Formula	Space group	Case	Functional	Result	observed
CsPbBrCl$_{2}$ perovskite	P4/mmm	-	PBE	hole effective mass (harmonic mean over directions) 0.192 mₑ	-
anatase-type tin dioxide	-	(100) plane strained biaxially by -1.5%	r2SCAN	CBM effective mass 0.25 mₑ	unstrained SnO2 (P42/mnm): electron mass 0.3 m_e (density-of-states)
rhombohedral chromium(III) chloride	R$\bar{3}$	-	rVV10	calculated E$_{g}$ (direct) 1.954 eV	optical gap 1.76 eV (single crystal, low-temperature absorbance)
SiGe	P$\bar{6}$m2	-	PBE	unit-cell parameter a 3.952 Å; lattice constant c 13.06 Å; crystallographic density D$_{x}$ 3.787 g/cc; avg. NN distance r$_{NN}$ 2.422 Å; shortest Si–neighbor distance in the first coordination shell 2.393 Å; longest Si–X distance (X = first-shell neighbor) 2.442 Å	-